Calculated properties

* Ga16 Pt7 V6 (Fm3̄m): DFT-PBE atomic volume 16.3 Å^3/atom
* Mn1 Ni1 Te2 (R3̄m): DFT-PBEsol atomic volume 19.8 Å^3/atom
* Ta3MoSe8 (Immm), at 20 GPa: DFT-r2SCAN atomic volume 19.8 Å^3/atom
* B4 Co2 Fe1 Ni1 (Pm): DFT-PBEsol atomic volume 7.6 Å^3/atom
* BaPbNb2O6 (P4/mmm), P4/mmm order with 67% unlike pairs: SevenNet-0 (machine-learned potential) atomic volume 14.1 Å^3/atom
* ordered Ge₀.₂₅Si₀.₇₅ (R3m), +1.5% biaxial strain in the (0001) plane: PET-OMat-S (machine-learned potential) atomic volume 21.7 Å^3/atom
* Cl6 Rb2 W1 (Fm3̄m), at 2 GPa: DFT-r2SCAN atomic volume 25.0 Å^3/atom; vs experiment: Cl6 Rb2 W1 (Fm-3m) at ambient pressure: volume = 27.42 Å³/atom (293 K, diffraction)
* Au2 Sb2 Zn1 (I4/mmm): DFT-PBE atomic volume 23.5 Å^3/atom
* InGaO3 (R3c): DFT-PBE atomic volume 11.5 Å^3/atom; vs experiment: InGaO3 (P63/mmc): volume = 11.42 Å³/atom (diffraction)
* O2 Ti1 (P6₂22): AM05 atomic volume 19.7 Å^3/atom; vs experiment: O2 Ti1 (P42/mnm): volume = 10.41 Å³/atom (diffraction)
* Ge1 O6 Si2 (C222): DFT (LDA) atomic volume 14.2 Å^3/atom
* Ag1 Au1 (Pm3̄m): DFT-PBE atomic volume 18.0 Å^3/atom